First-principles data

[rev-vdW-DF2] Sr2AlBiO6 in Fm-3m, at 9 GPa: calculated smallest direct gap = 0.964 eV
[DFT-LDA] Cs4 O6 Te1 W1 in P3, no. 143: bulk modulus = 27 GPa
[GGA-PBE] Li2TaOsO6 in R3: calculated energy gap = 0.0 eV
[DFT-LDA] TiSn2S6, sheet, -1.5% biaxial strain in its plane: calculated smallest direct gap = 0.730 eV
[HSE06@PBE] Al1 As1 In1 P1 in R3m, no. 160, +3% isotropic strain within the (0001) plane: calculated smallest direct gap = 1.397 eV
[DFT-LDA] Bi1 Co2 Cu1 O4 in C2/m, no. 12 (remark: doubtful): average DOS within approximately ±0.2 eV of the Fermi level = 0.352 states/eV per atom
[PET-OMAD-S (machine-learned potential)] C5 Mo4 Ti4 in Cm, no. 8, +2% isotropic strain within the (010) plane: mean atomic volume = 12 Å^3/atom
[GGA-PBEsol] silver chromium disulfide in R-3m, no. 166: hole effective mass (harmonic mean over directions) = 2.234 m₀, maximum site-projected spin moment = 2.779 μB [measured: AgCrS2 (R3m): ordered moment 2.66 μB (for Cr, 1.5 K, neutron powder diffraction)]
[PET-MAD-S 1.6 (machine-learned potential)] Hf1 N2 Nb1 in P-6m2, no. 187, under an applied pressure of 5 GPa: mean atomic volume = 11 Å^3/atom
[GGA-PBEsol] LiNO3 in R-3c, +1% uniaxial strain along [11-20]: mean atomic volume = 10 Å^3/atom
[PBE+D3(BJ)] S7 Te1 W4 in P3m1, no. 156, ε_[11-20] = +1.5%, uniaxial (remark: doubtful: the gap is so narrow that the bands may be inverted): electron effective mass m* = 0.45 m₀
[PW91] Ge1 Pd6 Si2 in P-6, no. 174, under an applied pressure of 3 GPa: mean atomic volume = 15 Å^3/atom
[r²SCAN] O8 Si3 Sn1 in Cmmm, no. 65, applied [010]–[001] shear of +2.25%: hole effective mass (harmonic mean over directions) = 1.367 m₀, E_strained − E_unstrained = 1.828 meV/atom, τ_shear = 2.948 GPa
[GGA-PBE] As2 Ge1 S2 Te2 in I-4m2, no. 119: average DOS within approximately ±0.2 eV of the Fermi level = 0.300 states/eV per atom
[HSE] Rb2NiF6 in Fm-3m: calculated energy gap = 4.4 eV
[GFN1-xTB (tight binding)] Al2 Ga1 In1 P4 in P-4m2, no. 115: softest optical mode frequency at q = 0 (negative if unstable) = 59.89 1/cm
[MEAM (force field)] hexagonal close-packed yttrium, under an applied pressure of 1.5 GPa: mean atomic volume = 32 Å^3/atom [measured: Y (P63/mmc) at ambient pressure: volume 33.18 Å³/atom (diffraction)]
[GGA-PBEsol] AlCu in P4/mmm (remark: without LO-TO splitting): highest Γ-point phonon frequency = 264 1/cm
[PET-OMat-S (machine-learned potential)] WMo3Ni2Pt2 in Pmm2: mean atomic volume = 14 Å^3/atom
[r²SCAN] niobium dioxide in Pbcn, no. 60, with the lattice vectors of TiO2: average DOS within approximately ±0.4 eV of the Fermi level = 0.507 states/eV per atom
[GGA-PBEsol] Lu2 Nb1 O8 Ta1 in Immm, no. 71, ε_[001] = -1.2%, uniaxial (remark: doubtful): electron effective mass m* = 0.93 m₀
[DFT-LDA] Ru2AsS in Pmm2: lattice constant a = 2.853 Å, lattice parameter b = 3.514 Å, cell length c = 5.831 Å, ρ = 8.778 g cm⁻³, mean NN distance = 2.374 Å
[r²SCAN+D3(BJ)] magnesium germanium nitride in P3m1, no. 156, ε_[0001] = +0.8%, uniaxial: mean atomic volume = 12 Å^3/atom
[GGA-PBEsol] In1 N2 Sc1 in R-3m, no. 166, -0.75% isotropic strain within the (0001) plane (remark: without LO-TO splitting): highest Γ-point phonon frequency = 590 1/cm